When the neutral Se vacancy in a sheet of gallium selenide (36-atom cell) is calculated with PBE, the VBM depth below vacuum is 5.44 eV.
We ran PBE0@PBE on the (0001) surface of β-Ge3N4 (P63/m) (7.7 Å film) and found that its VBM depth below vacuum is 7.20 eV.
We ran HSEsol on a sheet of CoCl2 (P-3m1) (3 layers) and found that its VBM depth below vacuum is 8.01 eV.
We ran LDA on a sheet of Bi4Sb2Te9 (C2/m, No. 12) (2 layers) and found that its VBM depth below vacuum is 5.21 eV.
We ran HSE06 on a sheet of indium monotelluride (R3m, No. 160) (2 layers) (remark: doubtful) and found that its VBM depth below vacuum is 5.38 eV.
We ran PBEsol on a (001)-oriented surface of clausthalite (lead selenide) (15.5 Å film) and found that its VBM depth below vacuum is 4.42 eV.
When a (100) film of Mg3H2Cl4 (about 7 Å thick (on the ordered crystal's own axes), with I for the outermost Cl) is calculated with PBE, the VBM depth below vacuum is 5.63 eV.
We ran HSE06@PBE on a (110) film of cadmium telluride (about 14 Å thick) and found that its VBM depth below vacuum is 5.63 eV.
We ran HSE06@PBE on a sheet of tetragonal LaOBiS2 (2 layers) and found that its VBM depth below vacuum is 5.42 eV.
We ran rev-vdW-DF2 on a sheet of GeBi2Te4 (R-3m) (2 layers) and found that its VBM depth below vacuum is 5.04 eV.
When the Cs2Au2Br3Cl3(110) surface (Fmm2, No. 42) (12.0 Å film) is calculated with HSE06@PBE (remark: doubtful: the k-mesh, or the interpolation on it, may be too coarse), the VBM depth below vacuum is 7.29 eV.
We ran PBEsol on the zirconium disulfide(001) surface (P21/c, No. 14) (12.4 Å film) and found that its VBM depth below vacuum is 5.44 eV. When ZrS2 (P-3m1) is measured, the ionisation energy is 6.9 eV (single crystal, (001) face, photoemission threshold).
We ran revTPSS on the Pb5S4Se(010) surface (Immm, No. 71) (11.9 Å film) and found that its VBM depth below vacuum is 4.38 eV.
We ran r2SCAN on the ilmenite potassium metaantimonate(10-11) surface (13.6 Å film) and found that its VBM depth below vacuum is 5.03 eV.
We ran PBEsol on the AlBN2(010) surface (Cm, No. 8) (5.4 Å film) and found that its VBM depth below vacuum is 5.13 eV.
We ran PBE+D3(BJ) on a sheet of Bi2Sb2SeTe5 (Cm, No. 8) (2 layers) (remark: doubtful) and found that its VBM depth below vacuum is 4.92 eV.